C12H12Cl4AuN2 in P-1 by HSE06+D3(BJ) (remark: doubtful: a missing or small moment may come from starting with too little spin, or none) -> density of states within about 0.4 eV of the Fermi energy 0.087 states/eV per atom
La2YLuO6 in Pm by DFT-PBEsol -> length of lattice vector a 5.828 Å, lattice constant b 3.745 Å, unit-cell parameter c 6.589 Å, ρ_calc 7.364 g/cc, average distance from each atom to its closest neighbor 2.256 Å, angle β between the conventional lattice vectors a and c 90.64 deg
NaLiZnS2 in I-4m2 by DFT-HSE06 -> theoretical band gap Eg 3.1 eV; vs observed: NaLiZnS2 (alloy, P-3m1): band gap 3.41 eV (UV-Vis transmission)
HfGeS4 in I41/a by evGW0@r²SCAN -> theoretical lowest direct bandgap 1.676 eV
SrPtAl in P213, on the lattice of SrPtGa by BEEF-vdW -> density of states within about 0.4 eV of the Fermi energy 0.518 states/eV per atom
TaWNbC3 in No. 156 by DFT-PBEsol -> theoretical band gap Eg 0.0 eV
HfZrTi2O8 in No. 8, biaxial ε∥ = -2.4%, (001) plane by SevenNet-l3i5 (machine-learned potential) -> E(ε) − E(0) 8.461 meV/atom, average in-plane normal stress (+ tensile, − compressive) -3.859 GPa
Ru2In3Pb in No. 53 by DFT-HSE06 (remark: doubtful: it includes the strain energy of another functional's geometry) -> energy relative to the ordered Fmmm structure 4.963 meV/atom
AlPd6Te in No. 123 by r²SCAN+SOC -> density of states within about 0.2 eV of the Fermi energy 0.514 states/eV per atom
In4Al3Sb7 in R3m by MACE-MPA-0 (machine-learned potential) -> cell volume per atom 33 Å^3/atom
Zr8Rh in No. 139 by MACE-MPA-0 (machine-learned potential) -> E_form -0.1 eV per atom
CaCdOS in No. 186, under uniaxial strain of +0.5% in the [0001] direction by DFT-r2SCAN -> cell volume per atom 20 Å^3/atom
BeHgZnCdS4 in Cm by DFT-HSE06 -> cell volume per atom 21 Å^3/atom
Zr4SiC5 in No. 160 by rev-vdW-DF2 -> density of states within about 0.2 eV of the Fermi energy 0.558 states/eV per atom
GeHfS2Te2 in No. 164 by vdW-DF-C09 -> cell volume per atom 23 Å^3/atom
MnSn6 in No. 63 by WC -> density of states within about 0.4 eV of the Fermi energy 0.623 states/eV per atom, spin polarization P close to the Fermi level -14.69 %, maximum site-projected spin moment 3.132 μ_B
PtRhNi in No. 156 by SevenNet-0 (machine-learned potential) -> c44 33.98 GPa, Hill-averaged Poisson ratio 0.384, isotropic aggregate VP 4.677 km/s, S-wave velocity of the polycrystalline material 2.030 km/s, ΘD (elastic) 284.8 K
GaBr2I in No. 194 by DFT-HSE06 -> theoretical lowest direct bandgap 2.036 eV
C2I4O2Pt2 in No. 15, biaxial ε∥ = -1.6%, (010) plane by rVV10 (remark: doubtful) -> directional harmonic mean hole mass ⟨1/mh*⟩⁻¹ 1.932 m_e
MoPt3 in No. 59 by vdW-DF -> cell volume per atom 16 Å^3/atom
P2S3 in P21/m by HSE06+D3(BJ) -> theoretical band gap Eg 0.3 eV
Hf4SnS7Se3 in No. 156 by rev-vdW-DF2 -> cell volume per atom 23 Å^3/atom
ZrSnPtS6 in No. 163 by r²SCAN+rVV10 -> E_form -0.9 eV per atom
VRuCoAg in No. 47 by PET-OMat-S (machine-learned potential) -> bulk modulus B0 182 GPa
MgSn2P2 in No. 166 by DFT-HSE06 -> density of states within about 0.2 eV of the Fermi energy 0.253 states/eV per atom
BaHTeI in No. 186 by DFT-PBEsol -> E_form -1.1 eV per atom
CuCNS in P63mc, +1.12% shear strain between [0001] and [11-20] by DFT-PBEsol -> me* 0.77 m_e
C6H12O6Re2S2 in P-1, at 8 GPa by r²SCAN+rVV10 -> cell volume per atom 8 Å^3/atom; vs observed: C6H12O6Re2S2 (P-1) at ambient pressure: volume 11.32 Å³/atom (173 K, diffraction)
ZrNbCr2Ge2 in No. 99 by DFT-PBEsol -> density of states within about 0.2 eV of the Fermi energy 1.156 states/eV per atom, spin polarization P close to the Fermi level 18.95 %, maximum site-projected spin moment 0.211 μ_B
Ba2IrPtSe6 in No. 225, at a pressure of 6 GPa by DFT-r2SCAN -> cell volume per atom 24 Å^3/atom
AuCd2InS4 in No. 121 by PET-MAD-S 1.6+D3(BJ) (machine-learned potential) -> lowest Γ-point phonon frequency excluding acoustic modes (imaginary reported as negative) -42.24 cm⁻¹
Hf4ZrS10 in C2/m by B3PW91 -> theoretical lowest direct bandgap 2.185 eV